Simulation summary

r2SCAN, from the optical spectrum run on CaPdCd (No. 189), wavelength: 633, thickness: 10 finished: ħω_p (Drude) = 4.62 eV
DFT-r2SCAN run on KIn5S8 (No. 12) finished: volume = 24.0 Å³/atom
DFT-r2SCAN run on orthorhombic Ca3AsN finished: optical permittivity ε_opt = 7.39, lowest Γ-point optical vibrational wavenumber = 41 1/cm, maximum phonon frequency ω_max at Γ (with NAC) = 502 1/cm
DFT-r2SCAN run on SrMgCd2 (No. 225) finished: solar-weighted absorptance of a planar surface = 28 %, localized surface plasmon resonance quality factor −ε_1/ε_2 at 532 nm = 1.20, R at 532 nm = 68 %, daylight transmittance at a film thickness of 10 nm = 40 %, reflectivity difference ΔR between polarisations at λ = 532 nm = 0 points
DFT-r2SCAN run on Sc2Rh5GaB2 (No. 127) finished: formation enthalpy = -0.96 eV/atom
r2SCAN, of the electrons alone, at long wavelengths run on rhombohedral KAsF6 (No. 148) finished: refractive index = 1.361, birefringence Δn = 0.000
DFT-r2SCAN run on La3Mg2In (No. 164) finished: logarithmic average phonon frequency ω_log in r2SCAN = 7.9 meV, clean-limit London penetration depth (r2SCAN) = 91 nm, ξ_clean (r²SCAN) = 121 nm, spread of SC gap Δ(k) over the FS, r2SCAN = 28 %, λ⟨ω²⟩ (r2SCAN) = 93 meV²
RPBE run on Mg6Ni16P7 (Fm-3m), compare: mixture finished: GGA-RPBE atomic volume = 12.41 Å³/atom, RPBE enthalpy of formation ΔH_f at 0 K = -0.483 eV/atom
DD-r2SCANH run on Si15N19 (No. 12) finished: computed band gap = 4.26 eV
PBE0 run on B1 RbF finished: net magnetization = 0.00 μ_B/atom
DFT-r2SCAN run on ZrMo3P4 (No. 187) finished: net magnetization = 0.00 μ_B/atom
DFT-PBEsol run on YZrSe2 (No. 166) finished: density = 6.59 g/cm3, total DOS at the Fermi energy = 0.53 per eV per atom
r2SCAN+rVV10 run on Ca(OH)I (No. 186) finished: density = 3.93 g/cm3, energy above the lowest-energy combination of other phases = 36 meV per atom, cohesive energy E_c = 4.21 eV/atom
rev-vdW-DF2 run on TaSiAs (P4/nmm) finished: volume = 16.2 Å³/atom; vs measured: volume = 16.03 Å³/atom (diffraction)
r2SCAN+rVV10 run on K2Cd(SeO4)2·2H2O (No. 2) finished: density = 3.52 g/cm3, energy above the lowest-energy combination of other phases = -12 meV per atom, cohesive energy E_c = 3.72 eV/atom
DFT-r2SCAN run on Pd2Hg (No. 139) finished: density = 13.71 g/cm3, energy above the lowest-energy combination of other phases = 29 meV per atom, cohesive energy E_c = 3.06 eV/atom, total DOS at the Fermi energy = 0.35 per eV per atom
DFT-r2SCAN run on Ir3AgZn2Al2 (No. 123), no spin finished: formation enthalpy = -0.61 eV/atom
r2SCAN, of the electrons alone, at long wavelengths run on sphalerite-type CdTe finished: refractive index = 2.743, birefringence Δn = 0.000; vs measured: refractive index = 2.7 (zincblende, 298 K)
DFT-r2SCAN run on Li2CaSiO4 (No. 121) finished: electronic contribution to the dielectric constant from r2SCAN = 2.90
DFT-HSE06 run on Na2Ge3P3 (No. 12) finished: computed direct gap E_g^dir = 2.07 eV
r2SCAN+rVV10 run on Sr3(BO3)2 (No. 167) finished: computed Kane parameter E_p for the transition across the lowest direct bandgap = 0.00 eV
DFT-r2SCAN run on K2CoTlH6 (No. 225) finished: volume = 13.1 Å³/atom
r2SCAN+rVV10 run on Mg3TeF4 (No. 115) finished: net magnetization = 0.00 μ_B/atom
rev-vdW-DF2 run on RbBiF4 (No. 4) finished: volume = 21.1 Å³/atom